At the TPSS level, Ga2AlPAs2 [I-4m2] shows a conduction-band effective mass of 0.09 mₑ.
At the LAK level, wolframite InTaO4 [P2/c] (remark: doubtful: it includes the strain energy of another functional's geometry) shows an E_form of -2.79 eV per atom.
According to DFT (r2SCAN), HgTe [F-43m] has a lattice parameter a of 6.574 Å, a crystal density of 7.671 g/cm^3 and an average nearest-neighbor distance of 2.847 Å. Experiment gives HgTe (F-43m) a = 6.429 Å (sphalerite, 298 K) and a density of 8.04 g/cm³ (coloradoite, average value).
According to SCAN, TaNbRu6 [P4/mmm] (uniaxial strain ε = -1.5% along [100]) has a density of states within about 0.2 eV of the Fermi energy of 1.114 states/eV per atom.
At the PET-MAD-S 1.6 (machine-learned potential) level, HfZrO4 [P4/mmm] (under 2 GPa) shows a mean atomic volume of 10.8 Å3/atom.
According to PET-MAD-S 1.6 (machine-learned potential), K2CdZnP2 [P-6m2] has an E_form of -0.52 eV per atom.
At the DFT (PBE) level, HfSnO4 [P-4m2] shows a mean atomic volume of 11.8 Å3/atom.
At the DFT (PBEsol) level, Si6CGe5 [P3m1] ((0001) in-plane biaxial strain of -3%) shows a lattice parameter a of 3.691 Å, a cell length c of 18.98 Å, a crystal density of 4.032 g/cm^3, an average nearest-neighbor distance of 2.242 Å, a shortest center-to-vertex distance in the Si coordination polyhedron of 1.901 Å and a maximum distance from Si to its first-shell neighbors of 2.389 Å.
At the PBE0@PBE level, SrCaZr2O6 [Imm2] (under 5 GPa) shows a theoretical band gap of 6.47 eV.
According to WC, CsCl-type LaHg [Pm-3m] (+1.5% biaxial strain in the (001) plane) has a density of states within about 0.2 eV of the Fermi energy of 1.450 states/eV per atom and an average band velocity magnitude at EF of 3.138 10⁵ m/s.
According to DFT-LDA, ZnSnN2 [P-6m2] has an E_form of 0.52 eV per atom.
At the DFT (PBE) level, a 2D slab of GeSb2STe3 (uniaxial strain εyy = +3%, y in-plane and ⊥ shortest lattice vector) (remark: doubtful: the k-points may have missed a band edge, or a crossing of bands) shows a hole effective mass mh* harmonically averaged over directions of 0.273 mₑ.
According to DFT (PBE), bcc Co has a mean atomic volume of 11.1 Å3/atom. Experimentally, Co (Fm-3m) has a volume of 11.17 Å³/atom (diffraction).
At the DFT (PBE) level, fluorite-type BaF2 ((110)-plane biaxial strain: -3%, cell clamped out of plane) shows a lowest ω_opt(Γ) (< 0 if imaginary) of 193.2 cm-1 and an average high-frequency dielectric constant of 2.374. Experimentally, unstrained BaF2 (Fm-3m) has an electronic permittivity of 2.1.
At the DFT (r2SCAN) level, Au2Ni3Sn2 [Cm] (-0.8% uniaxial strain along [010]) shows a density of states within about 0.2 eV of the Fermi energy of 0.618 states/eV per atom.
At the DFT (PBE) level, GaAlP2 [R3m] ((0001) in-plane biaxial strain of -1.5%) (remark: doubtful) shows an average high-frequency dielectric constant of 11.82 and a directionally averaged long-wavelength refractive index of 3.438.